Simulation summary

Nb (Im-3m)
functional: PBEsol
atomic volume: 17.4 Å³/atom
experimental value: volume = 18.56 Å³/atom (diffraction)

Si2CGe (Pmn21)
functional: PBEsol
atomic volume: 15.5 Å³/atom

CsCd₄P₃ (R-3m)
functional: PBEsol
atomic volume: 25.3 Å³/atom

Cu₂AlInSe₄ (I-4)
functional: PBEsol
atomic volume: 22.6 Å³/atom

HgPSe3 (C2/c)
functional: r²SCAN+D3(BJ)
atomic volume: 25.5 Å³/atom
experimental value: volume = 25.06 Å³/atom (diffraction)

NiSi₂ (Fm-3m)
functional: PBEsol
atomic volume: 13.1 Å³/atom
experimental value: volume = 13.17 Å³/atom (diffraction)

HfSnS2Se2 (C2/m)
functional: PBE+D3(BJ)
atomic volume: 23.8 Å³/atom

Mg3B2O6 (Pnnm)
functional: MACE-MPA-0 (machine-learned potential)
atomic volume: 9.6 Å³/atom
experimental value: volume = 9.29 Å³/atom (diffraction)

ordered In₀.₅Al₀.₅Se (Cm)
functional: MACE-MPA-0+D3(BJ) (machine-learned potential)
remark: doubtful: it relaxed to a cell whose proportions differ from the given one's by over 8%
atomic volume: 25.1 Å³/atom

A15 Nb₃Ga
functional: LDA
atomic volume: 16.4 Å³/atom
experimental value: volume = 17.21 Å³/atom (diffraction)

Al2InGa3P6 (Cm)
functional: PBEsol
atomic volume: 21.0 Å³/atom

In₂Ga₃As₃N₂ (C2)
functional: PET-MAD-S 1.6 (machine-learned potential)
atomic volume: 19.3 Å³/atom